Simulation summary

| Formula | Symmetry | Case | Theory | Remark | Result | experiment |
|---|---|---|---|---|---|---|
| tetragonal ordered Zr0.5Ti0.5S2 | P-4m2, no. 115 | pressurized to 2 GPa | DFT-PBEsol | - | lattice parameter a 4.246 angstrom; c 6.131 angstrom; density 4.017 g/cm^3; mean nearest-neighbor separation 2.462 angstrom; shortest Ti–neighbor distance in the first coordination shell 2.429 angstrom; maximum distance from Ti to its first-shell neighbors 2.429 angstrom | - |
| monoclinic PtMgSe2 | C2/m, no. 12 | - | DFT-PBE | - | ΔEf -0.66 eV atom⁻¹ | - |
| Hf2Pb3C3Sn2 | R3m | at 6 GPa | DFT-PBE | - | electronic density of states near the Fermi level (within about 0.2 eV) 0.514 states/eV per atom | - |
| LaTiNO2 | Pmma | - | DFT-r2SCAN | - | ΔEf -3.02 eV atom⁻¹ | - |
| CsGa7 | R-3m | +1% uniaxial strain along [0001] | DFT-PBEsol | - | computed band-gap energy 0.00 eV | - |
| triclinic LiMnO2 | P-1, no. 2 | under biaxial strain of -4.5% in the (001) plane | LDA+U | - | highest spin magnetic moment among all atomic sites 3.403 μB | unstrained LiMnO2 (Pmmn): ordered moment 3.69 μB (for Mn, 11 K, neutron powder diffraction) |
| monoclinic ordered Si0.5Ge0.5 | P21/m, no. 11 | - | GW (G0W0 from PBEsol) | - | computed band-gap energy 0.90 eV | Si0.5Ge0.5 (alloy, amorphous): optical gap 1.43 eV (film, hydrogenated a-Si,Ge:H, about 50 at.% Ge, magnetron sputtered, Tauc plot) |
| hexagonal CoCu | P-6m2, no. 187 | under biaxial strain of -0.8% in the (11-20) plane | DFT-r2SCAN | - | magnetization M 0.87 μ_B/atom | - |
| monoclinic Mo2SbS2 | P21/m, no. 11 | under biaxial strain of -3% in the (001) plane | CHGNet 0.3.0 (machine-learned potential) | - | mean atomic volume 19.1 Å3/atom | unstrained Mo2SbS2 (P21/m): volume 18.68 Å³/atom (diffraction) |
| tetragonal Sr2TiNbO6 | P4/mmm, no. 123 | - | WC | doubtful: it includes the strain energy of another functional's geometry | ΔEf -3.11 eV atom⁻¹ | - |
| rhombohedral K | R-3m, no. 166 | - | PBE+D3(BJ) | doubtful: it includes the strain energy of another functional's geometry | ΔE vs. BCC -1.27 meV per atom | - |
| Nb2S3Se | P3m1 | - | DFT-PBE | doubtful: it includes the strain energy of another functional's geometry | ΔEf -1.04 eV atom⁻¹ | - |
| trigonal ordered WS0.75SeTe0.25 | P3m1, no. 156 | - | rev-vdW-DF2 | - | computed Eg (direct) 0.594 eV | - |
| tetragonal Cs2PbSnBr6 | P4/mmm, no. 123 | in the unit cell of Cs2PbSnI6 | DFT-PBE | - | mean nearest-neighbor separation 3.398 angstrom; mean bond length between the Br site and its 2 nearest neighbours 3.179 angstrom | - |
| orthorhombic LiCH3O3 | Pna21, no. 33 | under biaxial strain of -1% in the (001) plane | PBE+D3(BJ) | - | out-of-plane strain ε⊥ for the (001) orientation 0.793 % | - |
| trigonal ordered Hg0.5Zn0.5S0.75Se0.25 | P3m1, no. 156 | - | Stillinger-Weber (force field) | - | elastic modulus C44 24.38 GPa; Poisson's ratio (Hill) 0.345; polycrystalline longitudinal sound velocity 4.204 km/s; transverse sound velocity vt of the polycrystalline aggregate 2.045 km/s; Debye temperature (elastic) 240.5 K | - |
| rhombohedral ordered Cd0.5Zn0.5Se | R3m, no. 160 | under biaxial strain of +3% in the (0001) plane | PBEsol+D3 | - | computed Eg (direct) 0.790 eV | unstrained Cd0.5Zn0.5Se (alloy, F-43m): band gap 2.1 eV (experimental value quoted from Adachi's 2009 compilation) |
| CdGa2SnO6 | P-3m1 | -1% biaxial strain in the (0001) plane | DFT (LDA) | - | computed band-gap energy 0.00 eV | - |
| ScCrH2 | Pmmm | +2% uniaxial strain along [001], other dimensions held | MACE-MPA-0 (machine-learned potential) | - | strain energy Es 1.808 meV per atom; uniaxial normal stress (compression negative) 2.699 GPa | - |
| trigonal Cd3SeTe2 | P3m1, no. 156 | - | PET-OMat-S+D3(BJ) (machine-learned potential) | - | mean atomic volume 32.6 Å3/atom | - |
| MgCdIn4S8 | F-43m | on the lattice of MgCdIn4Se8 | DFT-PBE | - | average electron effective mass 0.08 m_e | - |
| ordered Hf0.5Zr0.5Se2 | - | freestanding sheet, uniaxially strained in-plane by +2.4%, normal to a shortest lattice vector | DFT-PBEsol | - | lattice parameter a 3.714 angstrom; unit-cell parameter b 6.598 angstrom; mean nearest-neighbor separation 2.668 angstrom; separation of the outermost nuclei along the surface normal 3.121 angstrom; shortest Hf–neighbor distance in the first coordination shell 2.661 angstrom; maximum distance from Hf to its first-shell neighbors 2.674 angstrom | - |
| orthorhombic ordered W0.75Mo0.25Ge0.25Si1.75 | Pmm2, no. 25 | +1.5% shear deformation between [001] and [010] | PET-MAD-S 1.6 (machine-learned potential) | - | strain energy Es 1.618 meV per atom; shear stress 2.594 GPa | - |
| ZrMoN2 | P-3m1 | on the lattice of NbMoN2 | DFT-PBEsol | - | electronic density of states near the Fermi level (within about 0.2 eV) 0.281 states/eV per atom | - |
| orthorhombic TiSO5 | Pnma, no. 62 | +4.5% shear deformation between [100] and [001] | r²SCAN+D3(BJ) | doubtful | average electron effective mass 1.19 m_e | - |
| cubic FeAs | Fm-3m, no. 225 | - | DFT-PBE | not the ground state | electronic density of states near the Fermi level (within about 0.2 eV) 1.513 states/eV per atom; mean magnitude of the group velocity on the Fermi surface 2.925 10⁵ m/s; spin polarization near the Fermi level -63.34 %; highest spin magnetic moment among all atomic sites 2.123 μB | FeAs (orthorhombic MnP-type, Pnma): ordered moment 0.5 μB (powder, for Fe, 12 K, neutron diffraction) |
| cubic PtFe | Pm-3m, no. 221 | in the unit cell of NiFe | DFT-PBE | - | electronic density of states near the Fermi level (within about 0.2 eV) 1.297 states/eV per atom; mean magnitude of the group velocity on the Fermi surface 3.695 10⁵ m/s; spin polarization near the Fermi level -47.96 %; highest spin magnetic moment among all atomic sites 2.531 μB | unstrained PtFe (P4/mmm): ordered moment 2.8 μB (for Fe) |
| trigonal HfMoCN | P3m1, no. 156 | - | MACE-MPA-0 (machine-learned potential) | - | GH 112.1 GPa; E_VRH 292.5 GPa; elastic modulus C11 398.1 GPa; elastic modulus C12 149.8 GPa; elastic modulus C13 158.1 GPa; elastic modulus C33 531.6 GPa | - |
| hexagonal TiTa8AlC6 | P-6m2, no. 187 | - | DFT-r2SCAN | doubtful | mean atomic volume 13.0 Å3/atom | - |
| monoclinic MnFe4Co3 | Pm, no. 6 | - | DFT-r2SCAN | - | magnetization M 2.38 μ_B/atom | - |
| tetragonal SrRuO3 | I4/mcm, no. 140 | - | LAK | - | magnetization M 0.40 μ_B/atom | SrRuO3 (perovskite): saturation moment per atom 0.32 μB (approximate, ground state) |
| orthorhombic SrGa2In2 | Imm2, no. 44 | in the unit cell of SrGa2Al2 | DFT-PBE | - | computed band-gap energy 0.00 eV | - |